Calculated properties

- MgZrCoIn (F-43m), on the lattice of MgZrIrIn: optB86b-vdW mh* (harmonic average over directions) 1.122 mₑ, GH 35.15 GPa, Hill-averaged Young's modulus 92.70 GPa, elastic constant C44 49.78 GPa, Poisson's ratio (Hill) 0.319
- WSe2 (P-6m2), at 0.5 gigapascals: r²SCAN+rVV10 unit-cell parameter a 3.299 Å, unit-cell edge length c 20.17 Å, ρ 8.959 g/cm^3, mean distance to the closest neighbouring atom 2.532 Å, d_min(W–first shell) 2.532 Å, longest W bond length in the first coordination shell 2.532 Å [measured: WSe2 (hexagonal, P63/mmc) at ambient pressure: density = 9.2 g/cm³ (298 K)]
- Ga4Mn2Sc (I4/mmm): r²SCAN net magnetization 0.8 μB per atom
- L12 AuCu3 (Pm-3m): LDA mean atomic volume 12 Å³ per atom [measured: volume = 13.08 Å³/atom (diffraction)]